Simulation summary

Formula, Space group, System, Functional, Remark, Result, lab value
RuTi2Nb, "P4/mmm, no. 123", -, rev-vdW-DF2, -, density of states within about 0.2 eV of the Fermi level 0.921 states/eV per atom; mean Fermi velocity 4.057 10⁵ m/s, -
Ni2LaCaAs2, "P-3m1, no. 164", -, HSE, -, formation energy -1.08 eV/atom, -
Y3SbS2, "Immm, no. 71", -, MACE-MPA-0 (machine-learned potential), -, lowest optical phonon at the zone centre (negative if imaginary) 58.48 cm⁻¹, -
Ta2ZrMoC4, Pmmm, -, PET-OMat-S (machine-learned potential), -, lowest optical phonon at the zone centre (negative if imaginary) 96.91 cm⁻¹, -
IrLi4O4, "C2/m, no. 12", -, r²SCAN, not the ground state, magnetic moment 0.33 μB/atom, -
moganite (silicon(IV) oxide), -, ε_biax = +3% in the (100) plane, DFT-LDA, -, volume 12.8 Å³/atom, "unstrained SiO2 (C2/c): volume = 12.67 Å³/atom (298 K, diffraction)"
CuPt, "P6_3/mmc, no. 194", -, HSE12, -, density of states within about 0.4 eV of the Fermi level 0.272 states/eV per atom, -
ZrHf3O8, "P-4m2, no. 115", ε_biax = -2.25% in the (100) plane, r²SCAN, -, "energy relative to the unstrained cell 11.43 meV/atom; mean in-plane stress, positive in tension -7.644 GPa", -
dimercury diiodide (HgI), "Cmme, no. 67", -, r2SCAN+D3(BJ), doubtful: it relaxed to a cell whose proportions differ from the given one's by over 8%, lowest optical phonon at the zone centre (negative if imaginary) -82.17 cm⁻¹, -
TiSe2, P63mc, +0.8% biaxial strain in the (0001) plane, DFT-LDA, -, "density of states within about 0.2 eV of the Fermi level 0.364 states/eV per atom; energy relative to the unstrained cell 0.636 meV/atom; mean in-plane stress, positive in tension 1.000 GPa", -
rock-salt CdS, Fm-3m, -1% uniaxial strain along [111], HSE, -, calculated band gap 0.95 eV, unstrained CdS (P63mc): band gap = 2.4 eV (bulk)
Ca6ZrS8, Fm-3m, -, GGA-PBEsol, -, electron effective mass 0.58 m_e, -
TaSi3C4, "P3m1, no. 156", -, GGA-PBEsol, -, formation energy -0.07 eV/atom, -
NiAgScMg, "F-43m, no. 216", -, HSE, -, volume 17.1 Å³/atom, -
CaHe2HfF6, "Fm-3m, no. 225", -, HSE06+BSE, -, binding energy of the lowest direct exciton 3.614 eV; energy of the lowest bright exciton 7.289 eV; refractive index at 589 nm with excitons 1.460, -
PdBaSi3, "Fmm2, no. 42", -, HISS, -, density of states within about 0.4 eV of the Fermi level 0.283 states/eV per atom, -